Simulation summary

| formula | space group | theory | result | measured |
|---|---|---|---|---|
| antiperovskite Sr₃PbN | - | r2SCAN, from the optical spectrum | Drude plasma frequency 2.52 eV | - |
| Ir3Zn2Ge | P-3m1 | a learned potential, at 300 K with vibrations, on a structure that the potential relaxed and DFT didn't | volume at 300 K from a machine-learned potential including vibrational effects 13.65 Å³ per atom | - |
| monoclinic ThTe₂Br₂ | C2/m | r2SCAN+rVV10 | magnetic moment 0.00 μ_B/atom | - |
| orthorhombic LaNiH₃ | Cmcm | r2SCAN | magnetic moment 0.17 μ_B/atom | - |
| SrPbSnI6 | R3m | rev-vdW-DF2 | mass per unit volume 5.10 g/cm³; ΔE vs. competing phases 41 meV atom⁻¹ | - |
| NaCl-type ytterbium monosulfide | - | r2SCAN+rVV10 | calculated band gap 0.00 eV | band gap 1.3 eV |
| ZrSiTe | P4/nmm | r2SCAN+rVV10 | cell volume per atom 22.3 Å³ per atom | volume 21.58 Å³/atom (diffraction) |
| MgNH | P4/nmm | rev-vdW-DF2 | cell volume per atom 11.2 Å³ per atom | MgNH (P6/m): volume 11.87 Å³/atom (300 K, diffraction) |